When lithium tetrabromogallate (I-4) is calculated with DFT (r2SCAN), the electronic dielectric permittivity εel (r2SCAN meta-GGA) is 2.87.

When AlAgSiTe4 (I-4) is calculated with DFT (r2SCAN), the electronic dielectric permittivity εel (r2SCAN meta-GGA) is 7.98.

We ran DFT (r2SCAN) on ordered Mg0.2Cd0.8Te (I-4m2) and found that its electronic dielectric permittivity εel (r2SCAN meta-GGA) is 6.86.

When Ba4Sr5B6N12 (P-43m) is calculated with DFT (r2SCAN), the electronic dielectric permittivity εel (r2SCAN meta-GGA) is 4.01.

We ran DFT (r2SCAN) on Si12C11 (C222) and found that its electronic dielectric permittivity εel (r2SCAN meta-GGA) is 7.07.

When GaCuGeTe4 (I-4) is calculated with DFT (r2SCAN), the electronic dielectric permittivity εel (r2SCAN meta-GGA) is 12.52.

We ran DFT (r2SCAN) on ordered TlMg6Cd2In0.5Al0.5Se9 (Pm) and found that its electronic dielectric permittivity εel (r2SCAN meta-GGA) is 5.29.

When the lanthanum copper sulfide LaCuS2 (P21/c) is calculated with DFT (r2SCAN), the electronic dielectric permittivity εel (r2SCAN meta-GGA) is 8.24.

We ran DFT (r2SCAN) on PNF2 (Cmc21) and found that its electronic dielectric permittivity εel (r2SCAN meta-GGA) is 2.29.

We ran DFT (r2SCAN) on ScGa5B6O18 (P-3) and found that its electronic dielectric permittivity εel (r2SCAN meta-GGA) is 3.50.

We ran DFT (r2SCAN) on the potassium lead titanium oxide K2Pb2Ti2O7 (P-3) and found that its electronic dielectric permittivity εel (r2SCAN meta-GGA) is 3.65.

We ran DFT (r2SCAN) on La4O4SeS2 (Amm2) and found that its electronic dielectric permittivity εel (r2SCAN meta-GGA) is 5.62.

When molybdenum sulfoselenide (P-3m1) is calculated with DFT (r2SCAN), the electronic dielectric permittivity εel (r2SCAN meta-GGA) is 12.34.

When Ga2Lu2SrOS6 (P312) is calculated with DFT (r2SCAN), the electronic dielectric permittivity εel (r2SCAN meta-GGA) is 4.94.

When thallium gallium selenide (I4/mcm) is calculated with DFT (r2SCAN), the electronic dielectric permittivity εel (r2SCAN meta-GGA) is 8.21. As measured, TlGaSe2 (C2/c) has an electronic permittivity of 7.84 (in the basal plane, 300 K, Wemple-DiDomenico fit to the visible and near-infrared index).

We ran DFT (r2SCAN) on In2C3N6 (R-3c) and found that its electronic dielectric permittivity εel (r2SCAN meta-GGA) is 3.81.

When AgKCsSeCl (Cmc21) is calculated with DFT (r2SCAN), the electronic dielectric permittivity εel (r2SCAN meta-GGA) is 4.44.

We ran DFT (r2SCAN) on the sodium titanium sulfide Na8Ti8S31 (P1) and found that its electronic dielectric permittivity εel (r2SCAN meta-GGA) is 6.45.

We ran DFT (r2SCAN) on V2U2CuKO12 (Pc) and found that its electronic dielectric permittivity εel (r2SCAN meta-GGA) is 4.77.

We ran DFT (r2SCAN) on Zr4O6(OH)4·H2O (C2/c) and found that its electronic dielectric permittivity εel (r2SCAN meta-GGA) is 3.85.

We ran DFT (r2SCAN) on La3Bi5O8I8 (Cmm2) and found that its electronic dielectric permittivity εel (r2SCAN meta-GGA) is 5.79.

When ordered MgTe0.2Se0.6S0.2 (R-3m) is calculated with DFT (r2SCAN), the electronic dielectric permittivity εel (r2SCAN meta-GGA) is 6.00.

When the thallium zinc tantalum oxide Tl3Zn2Ta3O14 (R-3m) is calculated with DFT (r2SCAN), the electronic dielectric permittivity εel (r2SCAN meta-GGA) is 6.29.

We ran DFT (r2SCAN) on the lithium mercury chloride Li2HgCl4 (Fd-3m) and found that its electronic dielectric permittivity εel (r2SCAN meta-GGA) is 3.38.

When Mg2Sr2Li2SiTeSe2 (P-3m1) is calculated with DFT (r2SCAN), the electronic dielectric permittivity εel (r2SCAN meta-GGA) is 6.57.

We ran DFT (r2SCAN) on Na2ScInSe4 (P2/m) and found that its electronic dielectric permittivity εel (r2SCAN meta-GGA) is 6.60.

When the rubidium mercury iodide RbHgI3 (P4/mmm) is calculated with DFT (r2SCAN), the electronic dielectric permittivity εel (r2SCAN meta-GGA) is 5.61.

When the potassium mercury bismuth telluride K12Hg2BiTe5 (R-3m) is calculated with DFT (r2SCAN), the electronic dielectric permittivity εel (r2SCAN meta-GGA) is 4.11.

We ran DFT (r2SCAN) on the tantalum vanadium oxide TaVO5 (P4/n) and found that its electronic dielectric permittivity εel (r2SCAN meta-GGA) is 4.97.

When MgCu2SiTe4 (I-4) is calculated with DFT (r2SCAN), the electronic dielectric permittivity εel (r2SCAN meta-GGA) is 9.70.

When LiMgAs (F-43m) is calculated with DFT (r2SCAN), the electronic dielectric permittivity εel (r2SCAN meta-GGA) is 6.79.

We ran DFT (r2SCAN) on ZnCu2GeSe2S2 (Pmn21) and found that its electronic dielectric permittivity εel (r2SCAN meta-GGA) is 8.73.